Calculated properties

| crystal | space group | case | method | remark | result | expt. |
|---|---|---|---|---|---|---|
| gas-phase reaction [Y(OH)3]2 → 2 Y(OH)3 | - | - | a collision-limit estimate on r²SCAN-D4//PBE0-D3(BJ) | not checked against measurements | log10 of the upper limit to the high-pressure-limit rate constant (s⁻¹) at 200 °C -10.8; log10 of the upper limit to the high-pressure-limit rate constant (s⁻¹) at 300 °C -5.7; log10 of the upper limit to the high-pressure-limit rate constant (s⁻¹) at 400 °C -2.2 | - |
| gas-phase reaction Ni(MeCp)2 + NH3 → Ni(MeCp)(NH2) + MeCpH | - | - | transition-state theory on r²SCAN-D4//PBE0-D3(BJ) | not checked against measurements; the saddle lies below the separated products; the barrier from the reactants' complex may be much higher | log10 of the pseudo-first-order rate coefficient (s⁻¹) at 200 °C under 100 Pa of the co-reactant -11.4; log10 of the pseudo-first-order rate coefficient (s⁻¹) at 300 °C under 100 Pa of the co-reactant -9.0; log10 of the pseudo-first-order rate coefficient (s⁻¹) at 400 °C under 100 Pa of the co-reactant -7.3 | - |
| InGaZnO4 with an amorphous structure | - | Ga atom (neighbours O at 1.81, 1.85 and 1.87 Å; nearest metal Ga at 3.10 Å; 1.8 Å from the defect) with the most spin in its sphere at an O vacancy (charge +1; the missing O was bonded to 1 In, 1 Ga and 2 Zn; nearest metals Ga at 1.8 Å, Zn at 2.1 Å, Zn at 2.1 Å, In at 2.7 Å and In at 3.2 Å) | LAK on r²SCAN geometries | not checked against measurements; a learned potential made the glass; the isotropic part lacks core polarization; this form is never the stable one in HSE06 | isotropic ⁶⁹Ga hyperfine interaction A_iso 1226 MHz; ⁶⁹Ga principal HFCC (smallest in magnitude) 1167 MHz; intermediate-magnitude principal value of the ⁶⁹Ga hyperfine tensor 1169 MHz; principal ⁶⁹Ga HFCC (largest in magnitude) 1342 MHz | - |
| CH3CNCH adsorbed on the Ir (111) facet | - | - | rev-vdW-DF2 | - | q_Bader(ads) -0.21 e; work function change upon adsorption at one adsorbate per 1.03 nm² -0.30 eV; highest harmonic wavenumber of the adsorbate 3023 cm^-1 | - |
| gaseous Mg(OMe)2 | - | name: dimethoxomagnesium | CCSD(T)//ωB97X-D3(BJ) | not checked against measurements | ionisation energy (vertical) 9.78 eV; adiabatic ionization potential 9.37 eV; adiabatic electron affinity (EA_a) 0.32 eV; vertical electron detachment energy of the anion 1.19 eV | - |
| Ni3Sn | P63/mmc | r2SCAN structure | DFT-PBEsol | - | (ρ₀λ)_a, constant mean free path 19.6 ×10⁻¹⁶ Ω m²; ρλ along the c axis at constant λ 7.40 ×10⁻¹⁶ Ω m²; ρ_0λ from the directionally averaged conductivity in the constant-mean-free-path approximation 12.7 ×10⁻¹⁶ Ω m² | - |
| amorphous Ta2O5 with 4.7 OH per nm², carrying the product of O-H* + Ru(dmbd)(CO)3 → O-Ru(CO)3(dmbd·H)* | - | reaction Ru(CO)3(dmbd·H)* + H2 → RuH(CO)3(dmbd·H)* + H* (with that H on an atom that held the fragment), 1.27 nm² cell | optB88-vdW//r²SCAN+rVV10 | not checked against measurements; a product has no bond to the surface, and might desorb; one patch of a glass that a learned potential made; other bonds change too; the precursor's own reaction is doubtful; the slab has a lower form | final-state energy with products adsorbed, relative to reactants at infinite separation -0.06 eV | - |
| Mo(NH3)F* dissociation to Mo(NH2)F* and H* on the Mo/N termination of β-Mo2N(001) | - | - | RPBE//rev-vdW-DF2 | - | E_TS − E_IS, with the adsorbed reactant as initial state 0.80 eV | - |
| amorphous In-Ga-Zn oxide (In:Ga:Zn = 1:1:4) | - | Zn atom (bonded to 4 O; 3.97 Å from the defect) at an O vacancy holding one H (charge +1; as H on metal; the missing O was bonded to 1 Ga and 2 Zn; nearest metals Ga at 1.7 Å, Zn at 1.9 Å, Zn at 2.9 Å, Ga at 3.4 Å and Zn at 3.4 Å) | LAK on r²SCAN geometries | such values missed their lab check; a learned potential made the glass | ⁶⁷Zn NMR quadrupolar coupling parameter C_Q 13.2 MHz | - |
| the gas-phase reaction TaCp(CO)4 → TaCp(CO)3 + CO | - | - | a collision-limit estimate on CCSD(T)//PBE0-D3(BJ) with Lindemann falloff | not checked against measurements; a ground state's spin is unsure; the products need a change of spin | decadic logarithm of the maximum rate coefficient in s⁻¹ at 300 °C in 100 Pa of N2 0.4 | - |
| initially bare Si0.5Ge0.5(100), with buckled dimers (p(2×2)), after adsorbing 16.3 F per nm² | - | reaction F(g) → F(surface), 1.23 nm² cell | r²SCAN+rVV10 | this method missed its lab check on metals; a rebuilt layer, which a real surface needn't reach; one random arrangement of the alloy | mean reaction energy between zero coverage and this coverage -5.23 eV | - |
| cubic Sc2O3 | - | Cl at an interstitial site (Cl_i) | DD-RSH-CAM | a lower state may be missing; a charge may not be stable; this method missed its lab check on levels | ZPL energy for electron capture by the 0 charge state 4.57 eV; Franck–Condon relaxation energy on electron trapping by the 0 charge state 1.82 eV; average phonon energy ⟨ħω⟩ for electron trapping at a defect of charge 0 54 meV; lower-bound Huang-Rhys factor for capture of an electron by the defect with charge 0 33.7; classical ΔE_b for nonradiative electron capture at charge 0 1.04 eV; photoluminescence peak energy for radiative recombination of a conduction-band electron with the defect in charge state 0 2.75 eV | - |
| LiNi2P2 | I4/mmm | - | DFT-r2SCAN | - | lattice parameter a 3.736 Å; unit-cell edge length c 9.133 Å | a = 3.764, c = 9.202 Å (diffraction) |
| (101) surface of α-cristobalite SiO2 with 4.9 Q³ silanols per nm² | - | reaction O-SiHCl2* + NH2 → O-SiCl2* + NH3 (hydrogen abstraction by a radical; following O-H* + SiHCl3 → O-SiHCl2* + HCl; the grafted Si is bonded to one O of the surface), 1.63 nm² cell | HSE06-D3(BJ)//r²SCAN+rVV10 with a CCSD(T) cluster correction | not checked against measurements; depends by tenths of an eV on whether the radical is hydrogen-bonded; depends on whether the radical takes a hydrogen bond | reaction barrier with respect to the adsorbed initial state 0.27 eV; TS energy relative to isolated reactants 0.24 eV; E_a,rev (from adsorbed products) 0.92 eV; overall kinetic barrier (largest E_later − E_earlier over all pairs of states, counting desorption) 0.27 eV | - |
| OH,H-co-terminated Si(100)-(2×1), one OH and one H per dimer, with same-side placement of every OH in the row | - | etch step (*Si)2(*SiH)Si(OH) + HF(g) + H2O(g) → (*Si)2SiF(OH) + *SiH2 + H2O(g) (HF breaking the Si-Si dimer bond, with H2O as the proton's relay), 1.18 nm² cell | r²SCAN+rVV10 | - | ZPVE correction to the pre-reaction co-adsorption energy of both molecules 0.20 eV; reaction ZPE change, ΔZPE_rxn (separated products minus separated reactants) 0.03 eV | - |
| wurtzite AlN | - | Al-site Ni (Ni_Al), in the growth that favours it most, with chemical potentials relative to the elements of 0 eV for Ni and -2.23 eV for Al | r²SCAN with HSE06 band edges | an unsure finite-size correction; not checked against measurements | formation energy at the VBM for charge state -3 16.20 eV | - |